Computed values

SmScIr4 (F-43m)
functional: GGA-PBEsol
remark: doubtful: the average over energy may be far from the value at the Fermi level itself, and can even change the other way
density of states within about 0.4 eV of the Fermi level: 1.676 states/eV per atom
spin polarisation near the Fermi level: 61.85 %

orthorhombic Hf2CN(010) surface (No. 59), slab thickness = 6.8 Å
functional: DFT-LDA
calculated band gap: 0.00 eV

K2TaNbO6 (P4/mmm), Cl substituting for O (next to 2 Ta), 8.33% Cl
functional: GGA-PBE
calculated gap between filled and empty levels: 0.000 eV

trigonal vanadium diselenide (VSe2) (No. 164), substitutional Cl impurity at the Se site, doped at 1 in 16, biaxially strained by +1.5% in the (0001) plane
functional: PBE+D3(BJ)
density of states within about 0.4 eV of the Fermi level: 0.608 states/eV per atom
spin polarisation near the Fermi level: -11.67 %
largest spin moment on one atom: 0.878 μB

InGaSSe, substitutional Pb impurity at the In site in a sheet, 1 out of 9
functional: BLYP+D3
remark: doubtful
work function: 4.66 eV

tetragonal zircon BiVO4 (I41/amd), (110) surface, 5.2 Å film
functional: HSE06 hybrid DFT
ionization potential: 8.80 eV

NaLiSb2Se4 (Cm)
functional: GGA-PBEsol
lattice constant a: 5.771 Å
lattice constant b: 5.735 Å
lattice constant c: 11.75 Å
density: 5.034 g/cm³
mean distance to the nearest neighbour: 2.646 Å
β of the conventional cell: 91.78 °

rhombohedral scandium aluminate (ScAlO3) (No. 161)
functional: GGA-PBEsol
volume: 9.8 Å³ per atom
observed: ScAlO3 (Pnma): volume 9.30 Å³/atom (283 K, diffraction)

orthorhombic GeSi2C2Sn (No. 44)
functional: GGA-PBEsol
lattice constant a: 3.110 Å
lattice constant b: 11.40 Å
lattice constant c: 4.981 Å
density: 5.106 g/cm³
mean distance to the nearest neighbour: 2.043 Å
shortest distance between two atoms: 1.858 Å

trigonal GaAlAsSb(11-20) surface (No. 156), slab thickness = 6.2 Å
functional: GGA-PBEsol
electron affinity: 4.69 eV

triclinic Hg2MgZn3Se6 (No. 1)
functional: GGA-PBEsol
mean electron effective mass: 0.06 electron masses

rhombohedral sodium niobate (No. 161)
functional: r2SCAN+D3(BJ)-ATM
calculated widest gap near the Fermi level: 3.270 eV
calculated gap between filled and empty levels: 3.270 eV
observed: NaNbO3 (Pbcm): band gap 3.48 eV